First-principles data

NaTl3Br4 [Cmmm, No. 65], Te at the Br position (Te_{Br}) (next to 2 Na and 4 Tl), 12.5% Te doping by DSH (remark: doubtful) => calculated max. energy gap near EF 1.902 eV, total magnetization of the cell 0.000 μ_B, largest local magnetic moment (spin contribution) 0.000 μ_B
BaYF5 [C2/c, No. 15], Eu at the Y position (Eu_{Y}), 1 in every 4 substituted by EV93 => calculated max. energy gap near EF 3.643 eV, calculated energy gap between occupied and unoccupied states 0.362 eV
K2NaCoN6O12 [Fm-3], neutral Na-on-K antisite, 44-atom cell by PBEsol => calculated max. energy gap near EF 2.576 eV, calculated energy gap between occupied and unoccupied states 2.576 eV
wurtz-stannite Cu2HgSiS4 by LDA => calculated max. energy gap near EF 0.400 eV, calculated energy gap between occupied and unoccupied states 0.400 eV
disilicon dinitride oxide (Si2N2O) [Cmc2_1, No. 36], vanadium at the Si position, 1 in every 16 substituted by DD-RSH-CAM (remark: doubtful) => calculated max. energy gap near EF 5.941 eV
Ga7Te10 [R32, No. 155], C at the Ga position (C_{Ga}) (site 1 of 3), 1 in every 14 substituted by HSE06 => calculated max. energy gap near EF 0.776 eV, calculated energy gap between occupied and unoccupied states 0.000 eV
RbLiWO4 [I-4, No. 82], neutral vacant Li site (Va_{Li}), calculated in a cell of 28 atoms by DD-r2SCANH => calculated max. energy gap near EF 6.686 eV, calculated energy gap between occupied and unoccupied states 1.363 eV, total magnetization of the cell 1 μ_B, largest local magnetic moment (spin contribution) 0.192 μ_B
ordered In0.4Al0.6P [Cm, No. 8], neutral In antisite on the P site (In_{P}) (site 5 of 5), calculated in a cell of 30 atoms by r2SCAN => calculated max. energy gap near EF 0.374 eV, calculated energy gap between occupied and unoccupied states 0.109 eV
In5Al2P4Sb3 [Cm, No. 8] by M11 => calculated max. energy gap near EF 4.395 eV, calculated energy gap between occupied and unoccupied states 4.395 eV
copper metasilicate (CuSiO3) [Pmma, No. 51], Mg at the Si position (Mg_{Si}), 25% Mg doping by r2SCANh (remark: not the ground state) => calculated max. energy gap near EF 2.209 eV, total magnetization of the cell 2 μ_B, largest local magnetic moment (spin contribution) 0.448 μ_B [observed: undoped CuSiO3 (dehydrated dioptase, R-3): band gap = 3.52 eV (powder, 300 K, UV-VIS reflectance)]
trirutile Ta2VO6, Mg at the Ta position (Mg_{Ta}), 1 in every 8 substituted by HSE06 (remark: not the ground state; doubtful) => calculated max. energy gap near EF 1.294 eV
K6CuSi2O8 [P-1, No. 2] by vdW-DF-C09 (remark: doubtful) => calculated max. energy gap near EF 1.294 eV
MgZn7Se2Te6 [Cm, No. 8], In at the Zn position (In_{Zn}) (site 6 of 7), 1 in every 14 substituted by HSE06 => calculated max. energy gap near EF 1.432 eV, calculated energy gap between occupied and unoccupied states 0.000 eV
ordered Hf0.25Ti0.75O2 [Cm, No. 8], Ta at the Ti position (Ta_{Ti}) (site 2 of 3), 1 in every 9 substituted by SCAN+rVV10 => calculated max. energy gap near EF 2.896 eV, calculated energy gap between occupied and unoccupied states 0.000 eV
β-MgMoO4 [C2/m], W substituting for Mo (site 2 of 2), 1 in 4 by PBEsol => calculated max. energy gap near EF 3.762 eV, calculated energy gap between occupied and unoccupied states 3.762 eV [observed: undoped MgMoO4 (C2/m): band gap = 4.97 eV (single crystal, optical absorption edge)]
Cs3CdBr5 [I4/mcm, No. 140], Zn at the Cd position (Zn_{Cd}), 1 in every 4 substituted by WC => calculated max. energy gap near EF 3.271 eV, calculated energy gap between occupied and unoccupied states 3.271 eV